First-principles data

tetragonal C3 Ge1 Si4 (space group P-4m2), N-for-C substitution (NC) (site 2 of 2), substituted fraction x = 1/12
functional: PET-OMAD-S (machine-learned potential)
substitution energy: -0.31 eV

rhombohedral ordered PbS0.5Se0.5(11-20) surface (space group R-3m), 8.6 Å thick film
functional: r2SCAN meta-GGA
IP: 4.94 eV

orthorhombic Al1 Cu1 Ni1(100) surface (space group Imm2), 4.1 Å thick film
functional: DFT (PBE)
avg. NN distance rNN: 2.485 Å
distance between the top and bottom atomic planes of the slab: 2.774 Å
shortest nearest-neighbor distance: 2.447 Å

Al1 P1, (110)-cut slab, approx. thickness 12 Å, N instead of the outermost P
functional: DFT (PBEsol)
electron affinity: 4.28 eV

hexagonal ordered Ta0.5Nb0.5C (space group P-6m2), neutral antisite Nb on the Ta sublattice (NbTa), 32-atom cell, μi = μi(pure element)
functional: DFT-LDA
formation energy: 0.02 eV

orthorhombic ordered Sn0.5Ge0.5O2 (space group Pmn21)
functional: rigid-ion Morse (force field)
atomic volume: 10.6 Å³ per atom

sanmartinite (ZnWO4), (001) surface plane, 7.5 Å thick film
functional: DFT (PBE)
surface formation energy: 0.95 J m-2

Ga3AlAsP2Sb (space group Pmm2)
functional: DFT (PBEsol)
Hill-averaged shear modulus GH: 42.32 GPa
Young's modulus (Voigt–Reuss–Hill average): 106.0 GPa
highest zone-center phonon frequency of the computed cell: 397.8 cm^-1
mixing enthalpy with respect to Pmm2 Ga3AlAs3Sb and Pmm2 Ga3AlP3Sb: 10.42 meV atom⁻¹

delta-AuSn(11-20) surface, 8.6 Å thick film
functional: DFT-LDA
surface formation energy: 0.87 J m-2

monoclinic ordered BiSbTe1.5Se1.5 (space group Pm)
functional: PET-OMAD-S+D3(BJ) (machine-learned potential)
Hill-averaged shear modulus GH: 21.80 GPa
Young's modulus (Voigt–Reuss–Hill average): 56.49 GPa
highest zone-center phonon frequency of the computed cell: 178.7 cm^-1
mixing enthalpy with respect to R3m BiSbTe3 and R3m BiSbSe3: 14.10 meV atom⁻¹

rhombohedral ordered AlP0.5Sb0.5(11-20) surface (space group R3m), 6.2 Å thick film
functional: DFT (PBE)
avg. NN distance rNN: 2.442 Å
distance between the top and bottom atomic planes of the slab: 4.968 Å
shortest nearest-neighbor distance: 2.336 Å

monoclinic Co1 Ge1 Ir1 Si1 (space group P21)
functional: DFT (PBE)
atomic volume: 13.1 Å³ per atom

tetragonal Cr2 O4 Zn1 (space group I41/amd), neutral O-site vacancy (VO), 28-site supercell
functional: r2SCAN meta-GGA
net μ_spin per cell: 0.001 Bohr magnetons
maximum site-projected spin moment: 2.938 Bohr magnetons

monoclinic Al1 As3 In2 (space group Cm), Pb-for-Al substitution (PbAl), substituted fraction x = 1/5
functional: DFT (PBE)
remark: doubtful: it includes the strain energy of another functional's geometry
substitution energy: 1.41 eV

rhombohedral In1 Te1 (space group R3m), free-standing 2D crystal, 1L
functional: HSE06@PBE
calculated Eg: 2.23 eV
measured: In1 Te1 (P63/mmc): band gap = 2.1 eV (film, 1 layer, scanning tunnelling spectroscopy)

trigonal Mo1 S3 Te1 Ti1 (space group P3m1)
functional: DFT-LDA
remark: doubtful
DOS near EF (about ±0.4 eV): 0.490 states/eV per atom
spin polarization near the Fermi level: 3.74 %